First-principles data

fluorite magnesium fluoride (Fm-3m) (under uniaxial strain of -3% in the [110] direction) was studied in vdW-DF-cx (remark: doubtful), where its hole mass (harmonic mean over directions) equals 2.056 m_e. Ag$_{3}$VO$_{4}$ (silver orthovanadate) (P-1) was studied in mBJ, where its calculated band gap equals 1.88 eV. Within DFT (PBEsol), In$_{2}$GeSiO$_{7}$ (Cm) is found to have a calculated smallest direct gap of 2.475 eV. Within DFT (PBE), TiTaRu$_{2}$ (P2/m) is found to have a density of 11.31 g/cm³, a mean distance to the nearest neighbour of 2.659 Å, a lattice constant a of 4.481 Å, a lattice constant b of 2.975 Å, a lattice constant c of 5.185 Å and a β of the conventional cell of 113.7 °. HgZn$_{3}$S$_{4}$ (P-4m2) was studied in DFT (PBEsol), where its lattice constant a equals 3.857 Å, its lattice constant c equals 11.08 Å, its density equals 5.290 g/cm³, its mean distance to the nearest neighbour equals 2.350 Å, its shortest distance from S to its first shell of neighbours equals 2.322 Å and its longest distance from S to its first shell of neighbours equals 2.523 Å. CuAu-ordered Ga2PAs (P-4m2) was studied in DFT (PBE) (remark: doubtful), where its mean electronic relative permittivity equals 12.67 and its long-wavelength refractive index (mean over directions) equals 3.559. ZnPbPAs (P3m1) was studied in MACE-MPA-0 (machine-learned potential) (remark: without LO-TO splitting), where its highest zone-center phonon frequency equals 291 cm⁻¹. SnGeO$_{4}$ (Cmmm) (biaxially strained by +2% in the (001) plane) was studied in DFT (PBEsol), where its volume equals 11.1 Å³ per atom. NaLiC2 (Imm2) was studied in PET-OMAD-S (machine-learned potential), where its volume equals 15.1 Å³ per atom. Experiment gives PbF2 (Fm-3m) a volume of 17.38 Å³/atom (diffraction). Within DFT (PBEsol), PbF2 (P41212) (remark: doubtful) is found to have a volume of 17.8 Å³ per atom. In the lab, CdTe (F-43m) at ambient pressure shows a volume of 34.01 Å³/atom (diffraction). Within DFT (PBE), zinc-blende CdTe (F-43m) (at 3 GPa) is found to have a volume of 33.8 Å³ per atom. InGa$_{2}$N$_{3}$ (P6$_{3}$mc) (under uniaxial strain of +3% in the [11-20] direction) was studied in PET-OMat-S (machine-learned potential), where its energy relative to the unstrained cell equals 7.810 meV/atom and its uniaxial stress, positive in tension equals 6.142 GPa. W$_{2}$Mo$_{2}$Se$_{7}$Te (P3m1) (biaxially strained by +2% in the (0001) plane) was studied in SevenNet-0+D3(BJ) (machine-learned potential), where its energy relative to the unstrained cell equals 10.55 meV/atom and its mean in-plane stress, positive in tension equals 3.967 GPa. A two-dimensional crystal of Pb$_{2}$SSe (in-plane ε$_{xx}$ = ε$_{yy}$ = -1.5%) was studied in DFT (PBEsol), where its calculated smallest direct gap equals 1.187 eV. Within DFT (PBEsol), Si$_{4}$GeC$_{3}$ (P-43m) (under uniaxial strain of +1% in the [111] direction, other dimensions fixed) (remark: doubtful) is found to have a density of states within about 0.2 eV of the Fermi level of 0.112 states/eV per atom. SrAl$_{4}$ (I4/mmm) was studied in DFT (PBE) (remark: doubtful), where its density of states within about 0.2 eV of the Fermi level equals 0.239 states/eV per atom. Within SevenNet-0 (machine-learned potential), Cs4MgAs2Cl12 (R-3m) is found to have a bulk modulus of 9 GPa. Within rSCAN, NbNi$_{9}$Al$_{2}$ (P4/mmm) is found to have a calculated band gap of 0.00 eV. Within DFT-LDA, Cs2HgF4 (I4/mmm) is found to have a lowest optical phonon at the zone centre (negative if imaginary) of 44.90 cm⁻¹ and a mean electronic relative permittivity of 2.896. Within PET-OMat-S (machine-learned potential), WHfO4 (Cmmm) (remark: doubtful: it relaxed to a cell whose proportions differ from the given one's by over 8%; without LO-TO splitting) is found to have a highest zone-center phonon frequency of 736 cm⁻¹. YAlO3 (Pnma) was studied in DFT (PBEsol), where its calculated smallest direct gap equals 5.695 eV. Within PET-OMAD-S (machine-learned potential), Nb$_{2}$WMoSi$_{8}$ (Cmm2) is found to have a formation energy of -0.54 eV per atom. GaAl$_{11}$ (Amm2) was studied in PBE+D3 (remark: doubtful: it includes the strain energy of another functional's geometry), where its formation energy equals 0.01 eV per atom. Within DFT (PBE), PbSiCSn (P3m1) is found to have a density of states within about 0.2 eV of the Fermi level of 0.315 states/eV per atom and a mean Fermi velocity of 7.661 10⁵ m/s. Within DFT (PBE), BaPbZr2O6 (Pmm2) is found to have a lattice constant a of 4.213 Å, a lattice constant b of 8.419 Å, a lattice constant c of 4.256 Å, a density of 6.854 g/cm³, a mean distance to the nearest neighbour of 2.198 Å and a shortest distance from O to its first shell of neighbours of 2.020 Å. Experiment gives unstrained LiNbO3 (R3c) a volume of 10.61 Å³/atom (293 K, diffraction). LiNbO$_{3}$ (lithium niobate) (C2/m) (biaxially strained by -2.25% in the (010) plane) was studied in CHGNet 0.3.0+D3(BJ) (machine-learned potential), where its volume equals 11.5 Å³ per atom. Within PBE+U, Li$_{8}$NiO$_{5}$F (P6$_{3}$) is found to have a largest spin moment on one atom of 2.050 μB. Within PET-MAD-S 1.6 (machine-learned potential), C11b molybdenum digermanide (+1% (001) biaxial strain, out-of-plane dimension fixed) is found to have an energy relative to the unstrained cell of 3.740 meV/atom and a mean in-plane stress, positive in tension of 3.922 GPa. Ga5AlP2As4 (R3) (at 4 GPa) was studied in PBEsol+D3, where its hole mass (harmonic mean over directions) equals 0.215 m_e. When unstrained SiC (24-layer polytype, R3m) is measured, the volume is 10.37 Å³/atom (diffraction). Within DFT (r2SCAN), 4H-silicon carbide (biaxially strained by +2.4% in the (0001) plane) is found to have a volume of 10.9 Å³ per atom. Zn$_{2}$NiO$_{3}$ (P-3m1) was studied in r²SCAN+rVV10, where its net magnetic moment equals 0.00 μB per atom. Ga$_{3}$AlN$_{2}$P$_{2}$ (P3m1) was studied in PET-OMat-S (machine-learned potential), where its volume equals 15.8 Å³ per atom.